DFT results

PBEsol gives zinc-blende mercury selenide (F$\bar{4}$3m) (remark: doubtful) a mass per unit volume of 7.999 g/cc. Experimentally, it has a density of 8.25 g/cm³ (sphalerite).
r2SCAN gives hexagonal niobium carbide (NbC) (P$\bar{6}$m2) (at the lattice parameters of NbN) (remark: without LO-TO splitting) a highest-frequency Γ mode without LO–TO splitting of 547 cm^-1. Experimentally, unstrained NbC (Fm-3m) has a zone-centre TO phonon of 17 THz (zone-centre optical mode, TO and LO not distinguished).
PET-OMat-S (machine-learned potential) gives tetragonal TiNbMoAl$_5$ intermetallic (P4/mmm) an enthalpy of formation of -0.25 eV/atom.
PBEsol gives trigonal AgAl intermetallic (P$\bar{3}$m1) a lowest zone-center optical phonon frequency (negative if imaginary) of 57.40 cm^-1.
PBEsol predicts that D022 niobium trialuminide (I4/mmm) (+1% uniaxial strain parallel to [110]) has an average strain perpendicular to the loading direction of -0.122 %.
PBEsol gives tetragonal YPd$_2$Si$_2$ (yttrium palladium silicide) (I4/mmm) a mass per unit volume of 7.144 g/cc, a nearest-neighbor distance averaged over all atoms of 2.525 Å, a lattice constant a of 4.096 Å, a c lattice constant of 9.917 Å and a mean distance d$_{avg}$ of the 16 nearest atoms from the Y site of 3.168 Å. Measurements on it find a = 4.128, c = 9.857 Å (powder, X-ray diffraction).
LDA gives zinc-blende aluminum arsenide (F$\bar{4}$3m) (+1% uniaxial strain parallel to [001]) an average electron effective mass of 0.32 m₀. Experimentally, unstrained AlAs (zincblende, F-43m) has an electron mass of 0.35 m_e (X minimum).
r2SCAN gives hcp rhenium (pressure: 7.5 GPa) a phonon contribution to the basal-plane electrical resistivity at room temperature of 15.04 μΩ·cm, a ρ$_c$ (phonon-limited, 300 K) of 10.75 μΩ·cm, an EPC constant λ of 0.761 and a mean free path of electrons at room temperature of 5.361 nm. Experimentally, Re (P63/mmc) at ambient pressure has a resistivity of 17.5 μΩ cm (single crystal, in the basal plane, 275 K) and an electron–phonon coupling constant of 0.46 (by McMillan's formula, McMillan formula from Tc and Debye temperature). Experimentally, Re (hcp, P63/mmc) at ambient pressure has a resistivity of 17.63 μΩ cm (single crystal, along c, 300 K).
LDA gives AuCu3-type YIn$_3$ (Pm$\bar{3}$m) (biaxial ε$_∥$ = -4.5%, (001) plane) (remark: doubtful) a Fermi velocity averaged over the Fermi surface of 6.593 10⁵ m/s.
LDA gives CsCl-type LiAg an enthalpy of formation of -0.20 eV/atom.
LDA gives half-Heusler LuPdSb (F-43m) (remark: doubtful: the gap is so narrow that the bands may be inverted) an average electron effective mass of 0.62 m₀.
PW91 gives fluorite-type strontium chloride a volume of 29.0 Å^3/atom. As measured, it has a volume of 28.30 Å³/atom (diffraction).
LDA predicts that tetragonal ScAu$_2$ intermetallic (I4/mmm) has a density of states within about 0.2 eV of the Fermi energy of 0.340 states/eV per atom and a Fermi velocity averaged over the Fermi surface of 5.916 10⁵ m/s.
TPSS predicts that CaBr2 (Pnnm) (on the lattice of CaCl2) has a direction-averaged hole mass m$_h$ (harmonic mean) of 0.923 m₀.
bond-order (force field) predicts that cubic cadmium telluride has a volume of 34.1 Å^3/atom. As measured, CdTe (F-43m) has a volume of 34.01 Å³/atom (diffraction).
LDA (VWN) predicts that hexagonal CaZn$_5$ intermetallic (P6/mmm) has a density of states within about 0.2 eV of the Fermi energy of 0.356 states/eV per atom.
HSE06 gives tetragonal PbTiO3 (P4mm) (at 20 GPa) a calculated E$_{gap}$ of 2.57 eV.
PBEsol gives Sr4SO3 (Pm-3m) a volume of 19.8 Å^3/atom.
PBEsol gives trigonal YAlN$_2$ (yttrium aluminum nitride) (P3m1) (biaxial ε$_∥$ = -1%, (0001) plane) a C$_{13}$ of 114.7 GPa, a C$_{33}$ of 225.7 GPa, a C$_{44}$ of 27.38 GPa, an E$_{strained}$ − E$_{unstrained}$ of 1.560 meV per atom, an average in-plane stress (tensile positive) of -1.758 GPa and a VRH Poisson's ratio of 0.369.
PBE gives trigonal ordered Sc$_{0.5}$Ga$_{0.5}$N (P3m1) (at the lattice parameters of ScInN$_2$) a compression modulus of 82 GPa.
r2SCAN predicts that cubic boron arsenide (biaxial ε$_∥$ = -2.4%, (001) plane) has a volume of 13.2 Å^3/atom. Experiment gives unstrained BAs (F-43m) a volume of 13.63 Å³/atom (diffraction).
PBEsol predicts that TiNbMoAl (F-43m) has a compression modulus of 176 GPa.
PET-OMAD-S (machine-learned potential) predicts that zinc-blende GaSb (F-43m) (+1.5% biaxial strain in the (110) plane) has a volume of 29.1 Å^3/atom.
r2SCAN predicts that rutile-type rhodium dioxide (biaxial ε$_∥$ = -1.5%, (110) plane) has a volume of 10.1 Å^3/atom.